First-principles data

According to r²SCAN+rVV10, the (100) surface of InSe (I4/m) has a surface energy of 0.45 J/m².
At the r2SCAN level, Zn2MoTc2N6 (Cm) shows a calculated minimum vertical gap between the valence and conduction bands of 0.11 eV.
At the r2SCAN level, monoclinic MgO₄Y₂ (P2₁/m) shows a mean atomic volume of 12.9 Å3/atom.
At the r²SCAN+rVV10 level, the (100) cubic MgTe surface (F4̄3m) shows a surface energy of 0.64 J/m².
At the HSE06 level, cubic F₆InRb₂Sc (Fm3̄m) shows a calculated Eg of 4.77 eV.
According to r2SCAN, PtGaAlO5 (P-1) has a mean atomic volume of 10.7 Å3/atom.
According to r²SCAN+rVV10, orthorhombic La₂S₅Ti (Pnma) (spin polarisation off) has a mean atomic volume of 20.9 Å3/atom.
Experiment gives Al2Te3 (phase not stated) a formation enthalpy of -78 kcal/mol (298 K, combustion microbomb calorimetry). According to a learned potential, on a structure that the potential relaxed and DFT didn't, Al2Te3 (C2/m) has a mean atomic volume of the structure optimised with a machine-learned potential and not with DFT of 32.20 Å3/atom, a ΔEf with both energy and relaxation from an ML potential instead of DFT of -0.539 eV/atom and a MLP-predicted formation energy with respect to competing phases for a structure relaxed by the MLP only, without DFT of 29 meV atom⁻¹.
According to r²SCAN+rVV10, tetragonal Ag₂O₅SbSc (I4/mmm) has a ρ_calc of 5.52 g/cm^3, a decomposition energy (negative if stable) of 284 meV atom⁻¹ and a cohesion energy of 4.58 eV/atom.
According to r²SCAN+DMFT at 600 K with a fixed double counting, cubic Fe₃InRh₄ (Im3̄m) (double counting: fixed, bands: r2scan, kelvin: 600) has a smaller of the magnetic-ion shares of the valence and conduction band edge states in DMFT, taken as 0 when no gap exists or a wide band sets it of 0.00 % and a mean long-time local moment on iron in dynamical mean-field theory of 2.91 μ_B.
At the r2SCAN level, orthorhombic GaLaO₆Y₂ (Cmc2₁) shows a mean atomic volume of 14.1 Å3/atom.
Experiment gives S3Tm2 (cubic) a band gap of 2.43 eV. According to r2SCAN, monoclinic S₃Tm₂ (C2/m) (remark: 4f levels left out) has a calculated Eg of 2.07 eV.
At the HSE06 level, trigonal CuP₂ScZn (P3m1) shows a calculated Eg of 0.39 eV.
At the r2SCAN level, tetragonal CuIrTi₆ (P4mm) shows a mean atomic volume of 15.9 Å3/atom.
At the r²SCAN+U level, rhombohedral MgMnO₂ (R3̄m) shows a heat of formation of -2.49 eV/atom.
At the r²SCAN+U level, orthorhombic CsF₆V₂ (Imma) shows a net spin moment of 0.56 Bohr magnetons per atom.
According to r²SCAN+rVV10, trigonal Hf₂Se₁₀SnW₂ (P312) (spin polarisation off) has a heat of formation of -0.91 eV/atom.
In experiments on MgP2Si (I-42d), the band gap is 2.2 eV and the density is 2.29 g/cm³ (chalcopyrite, from lattice constants). According to HSE06, chalcopyrite MgP₂Si (I4̄2d) has a calculated minimum vertical gap between the valence and conduction bands of 1.99 eV, a ρ_calc of 2.28 g/cm^3 and a decomposition energy (negative if stable) of -68 meV atom⁻¹.
According to r2SCAN, orthorhombic BaNS₄V₃ (Pmmn) (spin polarisation off) has a heat of formation of -1.33 eV/atom.
According to r²SCAN+U, monoclinic MgMo₃O₆ (C2) has a maximum local magnetic moment of 1.64 μ_B and a magnetisation μ0M of 0.20 T.
According to r2SCAN, orthorhombic NaO₄SrV (Cmcm) has a mean atomic volume of 15.3 Å3/atom.
At the r²SCAN+rVV10 level, monoclinic S₃Ti₂ (P2₁/m) shows a mean atomic volume of 17.6 Å3/atom.
According to r2SCAN, monoclinic As₄Ba₂Nb₂Sr (C2/m) has a ρ_calc of 5.41 g/cm^3, a cohesion energy of 4.39 eV/atom and a N(EF) of 0.457 per eV per atom.
At the r²SCAN, at 300 K with vibrations level, tetragonal TcW₄ (I4/m) shows a mean atomic volume at room temperature (r²SCAN, lattice vibrations included) of 15.68 Å3/atom.
At the r²SCAN with spin-orbit coupling in second variation level, trigonal Cr₂Te₃ (P3̄1c) shows an orbital magnetic moment of the most magnetic atom (r2SCAN) of -0.004 μ_B.
According to HSE06, orthorhombic LaMoO₃ (Pnma) has a net spin moment of 0.00 Bohr magnetons per atom.
At the r2SCAN level, trigonal O₆RuTiY (P3̄1c) shows a calculated Eg of 1.33 eV.
At the r2SCAN level, monoclinic Al₂CaHfO₆ (P2₁/m) shows a heat of formation of -3.44 eV/atom.
According to r2SCAN, tetragonal CrH₂ (I4/mmm) has a modulus of elasticity in shear of 63 GPa and a modulus of elasticity in tension of 155 GPa.
At the r2SCAN level, orthorhombic N₆TaTi₂V (Cmcm) shows a ρ_calc of 6.09 g/cm^3, a decomposition energy (negative if stable) of 250 meV atom⁻¹, a cohesion energy of 6.23 eV/atom and a N(EF) of 0.03 per eV per atom.
According to r2SCAN, the (312) monoclinic Co₃Pd₂V surface (C2/m) has an E_vac − EF of 4.69 eV.
According to r2SCAN, AgTcO(AsO4) (C2/c) has a heat of formation of -1.24 eV/atom.